{"compound": "Hf2ZrTi5N8", "space_group": "R3m", "system": "W incorporated on the Ti sublattice (site 5 of 5), doped with 20% tungsten", "method": "DFT (r2SCAN)", "lattice constant a [Å]": 3.084, "lattice constant c [Å]": 60.64, "mean distance from the doped site to its 6 nearest neighbours [Å]": 2.182, "change in volume per atom [%]": 0.494}
{"compound": "CsI4", "space_group": "P21/c", "method": "DFT (r2SCAN)", "lattice constant a [Å]": 10.40, "lattice constant b [Å]": 9.044, "lattice constant c [Å]": 11.43, "density [g/cm³]": 4.337, "mean distance to the nearest neighbour [Å]": 3.093, "β of the conventional cell [°]": 114.1, "measured": "a = 10.285, b = 8.981, c = 11.21 Å (single crystal, 296 K, single-crystal X-ray diffraction, on the paper's own axes)"}
{"compound": "NbRh3", "space_group": "Pm-3m", "system": "Cu incorporated on the Rh sublattice, doped with 4.17% copper", "method": "DFT (r2SCAN)", "lattice constant a [Å]": 3.862, "mean distance from the doped site to its 12 nearest neighbours [Å]": 2.726, "change in volume per atom [%]": -0.290}
{"compound": "Y8CSe3S4", "space_group": "R-3m", "system": "La incorporated on the Y sublattice (next to 3 S and 3 Se), substituted fraction x = 1/16", "method": "DFT (r2SCAN)", "lattice constant a [Å]": 7.968, "lattice constant c [Å]": 19.27, "mean distance from the doped site to its 6 nearest neighbours [Å]": 2.898, "change in volume per atom [%]": 1.423}
{"compound": "Cs3H2F", "space_group": "P-3m1", "method": "DFT (r2SCAN)", "lattice constant a [Å]": 4.398, "lattice constant c [Å]": 10.86}
{"compound": "ZrNiSi", "space_group": "P4/nmm", "method": "DFT (r2SCAN)", "lattice constant a [Å]": 3.768, "lattice constant c [Å]": 6.376}
{"compound": "Nb2Pt3S6Se4", "space_group": "P3m1", "system": "Cr incorporated on the Nb sublattice (next to 6 S), substituted fraction x = 1/6", "method": "r2SCAN+rVV10", "lattice constant a [Å]": 3.545, "lattice constant c [Å]": 28.12, "mean distance from the doped site to its 6 nearest neighbours [Å]": 2.442, "change in volume per atom [%]": -0.014}
{"compound": "ZrTi2Pt3Si3", "space_group": "P3m1", "system": "Al incorporated on the Si sublattice (site 1 of 3), substituted fraction x = 1/12", "method": "DFT (r2SCAN)", "lattice constant a [Å]": 4.207, "lattice constant c [Å]": 10.38, "mean distance from the doped site to its 4 nearest neighbours [Å]": 2.586, "change in volume per atom [%]": 0.554}
{"compound": "NiAs-type nickel polonide", "system": "Mn incorporated on the Ni sublattice, substituted fraction x = 1/16", "method": "DFT (r2SCAN)", "lattice constant a [Å]": 4.193, "lattice constant c [Å]": 5.394, "mean distance from the doped site to its 8 nearest neighbours [Å]": 2.816, "change in volume per atom [%]": 1.694}
{"compound": "Ti5Co2", "space_group": "P-1", "method": "DFT (r2SCAN)", "lattice constant a [Å]": 5.576, "lattice constant b [Å]": 5.617, "lattice constant c [Å]": 7.371}
{"compound": "ZrTiN2", "space_group": "P4mm", "system": "P incorporated on the N sublattice (site 3 of 6), substituted fraction x = 1/24", "method": "DFT (r2SCAN)", "lattice constant a [Å]": 3.171, "lattice constant c [Å]": 13.40, "mean distance from the doped site to its 6 nearest neighbours [Å]": 2.387, "change in volume per atom [%]": 2.719}
{"compound": "Ti2Pt2In", "system": "film, in (100) orientation,, around 7 Å in thickness, indices relative to the ordered structure's axes", "method": "DFT (PBEsol)", "lattice constant a [Å]": 3.105, "lattice constant b [Å]": 7.352, "mean distance to the nearest neighbour [Å]": 2.622, "height between the outermost atoms [Å]": 5.565}
{"compound": "lithium manganese dioxide", "space_group": "Fddd", "system": "Ag incorporated on the Li sublattice, substituted fraction x = 1/8", "method": "hybrid DFT (HSE06)", "lattice constant a [Å]": 8.086, "lattice constant b [Å]": 8.082, "lattice constant c [Å]": 9.478, "mean distance from the doped site to its 6 nearest neighbours [Å]": 2.324, "change in volume per atom [%]": 5.159}
{"compound": "BaSrPtGe", "space_group": "R3m", "system": "Ga substituting for Ge, 1 in 7", "method": "DFT (r2SCAN)", "remark": "doubtful: the k-mesh, or the interpolation on it, may be too coarse", "lattice constant a [Å]": 4.446, "lattice constant c [Å]": 25.55, "mean distance from the doped site to its 3 nearest neighbours [Å]": 2.540, "change in volume per atom [%]": -0.540}
{"compound": "Ba3FeNb2O9", "space_group": "P-3m1", "system": "Mo incorporated on the Nb sublattice, substituted fraction x = 1/6", "method": "DFT (r2SCAN)", "remark": "doubtful", "lattice constant a [Å]": 5.766, "lattice constant c [Å]": 7.071, "mean distance from the doped site to its 6 nearest neighbours [Å]": 2.046, "change in volume per atom [%]": -0.802}
{"compound": "RuIrCu2Al8", "space_group": "C222", "method": "DFT (r2SCAN)", "lattice constant a [Å]": 5.020, "lattice constant b [Å]": 8.426, "lattice constant c [Å]": 8.558}
{"compound": "RbUCuS3", "space_group": "Cmcm", "system": "Zn substituting for Cu, 1 in 6", "method": "DFT (PBEsol)", "lattice constant a [Å]": 3.905, "lattice constant b [Å]": 14.51, "lattice constant c [Å]": 10.16, "mean distance from the doped site to its 4 nearest neighbours [Å]": 2.341, "change in volume per atom [%]": 0.923}
{"compound": "Sc4RuZn", "space_group": "P4/mmm", "method": "DFT (r2SCAN)", "lattice constant a [Å]": 3.263, "lattice constant c [Å]": 11.45}
{"compound": "Ca2PtPd3Ga4", "space_group": "C222", "method": "DFT (PBEsol)", "lattice constant a [Å]": 5.760, "lattice constant b [Å]": 5.761, "lattice constant c [Å]": 10.99}
{"compound": "Si8CGe7", "space_group": "Cm", "system": "Sb incorporated on the Si sublattice (site 6 of 6), substituted fraction x = 1/24", "method": "DFT (r2SCAN)", "lattice constant a [Å]": 12.56, "lattice constant b [Å]": 7.589, "lattice constant c [Å]": 9.128, "change in volume per atom [%]": 1.698}
{"compound": "Ca2Cu4Ga3Si", "space_group": "P-4m2", "system": "Au incorporated on the Cu sublattice (site 1 of 3), doped with 12.5% gold", "method": "DFT (r2SCAN)", "lattice constant a [Å]": 4.133, "lattice constant c [Å]": 10.16, "mean distance from the doped site to its 4 nearest neighbours [Å]": 2.558, "change in volume per atom [%]": 1.724}
{"compound": "La2Y2Ge2O", "space_group": "I4/mmm", "method": "DFT (r2SCAN)", "lattice constant a [Å]": 4.571, "lattice constant c [Å]": 16.35, "density [g/cm³]": 5.999, "mean distance to the nearest neighbour [Å]": 2.691, "mean distance from Ge to its 9 nearest neighbours [Å]": 3.212}
{"compound": "Rh4Zn3Sb", "space_group": "I4/mmm", "system": "Si substituting for Sb, 1 in 4", "method": "DFT (r2SCAN)", "lattice constant a [Å]": 4.289, "lattice constant c [Å]": 12.03, "mean distance from the doped site to its 8 nearest neighbours [Å]": 2.535, "change in volume per atom [%]": -1.979}
{"compound": "SrZrCu10", "space_group": "Pmmm", "system": "Zn incorporated on the Cu sublattice (site 2 of 5), substituted fraction x = 1/20", "method": "DFT (r2SCAN)", "lattice constant a [Å]": 4.019, "lattice constant b [Å]": 5.035, "lattice constant c [Å]": 8.740, "mean distance from the doped site to its 8 nearest neighbours [Å]": 2.607, "change in volume per atom [%]": 0.752}
{"compound": "La5B2N4O2", "space_group": "P-1", "method": "DFT (r2SCAN)", "lattice constant a [Å]": 3.652, "lattice constant b [Å]": 6.510, "lattice constant c [Å]": 9.042}
{"compound": "KRuO3", "space_group": "R-3m", "method": "DFT (r2SCAN)", "lattice constant a [Å]": 5.361, "lattice constant c [Å]": 17.09, "density [g/cm³]": 4.406, "mean distance to the nearest neighbour [Å]": 2.120, "shortest distance between two atoms [Å]": 1.941}
{"compound": "α-copper(I) gallium oxide", "system": "Nb incorporated on the Ga sublattice, doped with 14.3% niobium", "method": "DFT (PBEsol)", "lattice constant a [Å]": 3.023, "lattice constant c [Å]": 17.08, "mean distance from the doped site to its 6 nearest neighbours [Å]": 2.097, "change in volume per atom [%]": 3.445}
{"compound": "MgSc2In", "space_group": "Cmcm", "system": "Zn incorporated on the In sublattice, substituted fraction x = 1/12", "method": "DFT (r2SCAN)", "lattice constant a [Å]": 6.762, "lattice constant b [Å]": 10.37, "lattice constant c [Å]": 5.080, "mean distance from the doped site to its 12 nearest neighbours [Å]": 3.124, "change in volume per atom [%]": -0.670}
{"compound": "Mg5Zn3O8", "space_group": "I4/mmm", "system": "Cd substituting for Mg (site 2 of 2), 1 in 10", "method": "DFT (r2SCAN)", "lattice constant a [Å]": 6.042, "lattice constant c [Å]": 8.541, "mean distance from the doped site to its 6 nearest neighbours [Å]": 2.233, "change in volume per atom [%]": 2.979}
{"compound": "Bi2OS2", "space_group": "Cmme", "system": "Sb incorporated on the S sublattice (4-fold site), substituted fraction x = 1/12", "method": "rVV10", "lattice constant a [Å]": 5.702, "lattice constant b [Å]": 5.684, "lattice constant c [Å]": 14.44, "mean distance from the doped site to its 4 nearest neighbours [Å]": 3.029, "change in volume per atom [%]": 2.776}
{"compound": "BaCdS2", "space_group": "Pnma", "system": "Tl substituting for Cd, 1 in 8", "method": "DFT (PBEsol)", "lattice constant a [Å]": 7.197, "lattice constant b [Å]": 4.171, "lattice constant c [Å]": 13.86, "mean distance from the doped site to its 5 nearest neighbours [Å]": 2.820, "change in volume per atom [%]": 1.360}
{"compound": "TiV2Mn", "space_group": "Immm", "method": "DFT (r2SCAN)", "lattice constant a [Å]": 2.942, "lattice constant b [Å]": 4.164, "lattice constant c [Å]": 8.608}